Calculated properties

TaNb2Co2Mo (Cmmm); DFT (LDA); average volume per atom: 14.2 A^3/atom
trigonal BaNiBiO6 (No. 149); DFT-r2SCAN; average volume per atom: 15.3 A^3/atom
Co2MnNiB2 (Fmm2); DFT-PBEsol; average volume per atom: 8.7 A^3/atom
MgCd2Hg2Te5 (Imm2); DFT-r2SCAN; average volume per atom: 35.1 A^3/atom
Ta2Pd (I4/mmm); AM05; average volume per atom: 16.4 A^3/atom
tetragonal TaTiRu6 (No. 123); BEEF-vdW; average volume per atom: 14.6 A^3/atom
tetragonal CO2 (No. 136); rVV10 (remark: doubtful: two programs disagree under rVV10); average volume per atom: 14.0 A^3/atom; vs experiment: CO2 (Pa-3): volume 14.82 Å³/atom (150 K, diffraction)
hexagonal InSn (No. 187); MS2; average volume per atom: 25.6 A^3/atom
ZnLaYAl (F-43m); DFT-HSE06; average volume per atom: 25.5 A^3/atom
tetragonal Ba2BeN2 (No. 139), -0.75% uniaxial strain along [100]; DFT-r2SCAN; average volume per atom: 20.4 A^3/atom
vacancy-ordered double perovskite Cs2ZrBr6; rev-vdW-DF2; average volume per atom: 35.4 A^3/atom
TiWB2 (Amm2); SevenNet-l3i5 (machine-learned potential); average volume per atom: 10.4 A^3/atom
tetragonal Mg4Rh4PbSi3 (No. 107); PET-MAD-S 1.6 (machine-learned potential); average volume per atom: 17.4 A^3/atom
tetragonal Ir3Si2Al (No. 123); r2SCAN+SOC; average volume per atom: 13.3 A^3/atom
La3O4I (P4/mmm); r2SCAN+D3(BJ)-ATM; average volume per atom: 20.8 A^3/atom
wurtsalt ZnZrN2 (No. 156); DFT-r2SCAN; average volume per atom: 12.3 A^3/atom
rhombohedral Hg2Cd3S4Se (No. 160), +1% biaxial strain in the (0001) plane; Stillinger-Weber (force field); average volume per atom: 25.9 A^3/atom
cubic KRbNaInF6 (No. 216); DFT-PBEsol; average volume per atom: 16.1 A^3/atom
trigonal Sn3TeSe5 (No. 156); BEEF-vdW; average volume per atom: 30.5 A^3/atom
trigonal ZrSi4C5 (No. 156); GFN1-xTB (tight binding); average volume per atom: 12.4 A^3/atom
orthorhombic Hg2ZnSeTe2 (No. 44), -2.4% uniaxial strain along [100]; DFT (LDA); average volume per atom: 29.2 A^3/atom
YZrCu2Sn2 (P-6m2); SOGGA11; average volume per atom: 21.9 A^3/atom
monoclinic ZrAu4Ag (No. 12); DFT-PBEsol; average volume per atom: 17.6 A^3/atom
InGaAs2 (Cm), +1.5% biaxial strain in the (001) plane; DFT-PBEsol; average volume per atom: 25.8 A^3/atom
orthorhombic HfTaNi4Si4 (No. 65), at 20 GPa; DFT-HSE06; average volume per atom: 11.9 A^3/atom
cubic Ti3SnH (No. 221); MACE-MPA-0 (machine-learned potential); average volume per atom: 14.4 A^3/atom
B-Ta2O5, -1.5% biaxial strain in the (001) plane; DFT-r2SCAN; average volume per atom: 11.8 A^3/atom; vs experiment: unstrained Ta2O5 (Pmmm): volume 12.73 Å³/atom (diffraction)
tetragonal CoAl4 (No. 139); DFT-r2SCAN; average volume per atom: 14.1 A^3/atom
hexagonal Ti6InSb2 (No. 189); DFT-r2SCAN; average volume per atom: 19.0 A^3/atom
rhombohedral MgCd3Zn3Se7 (No. 160); DFT-PBEsol; average volume per atom: 25.3 A^3/atom
V2GaC MAX phase, +3% biaxial strain in the (0001) plane; DFT-r2SCAN; average volume per atom: 12.2 A^3/atom
monoclinic Ta2AsP (No. 8); rev-vdW-DF2; average volume per atom: 16.7 A^3/atom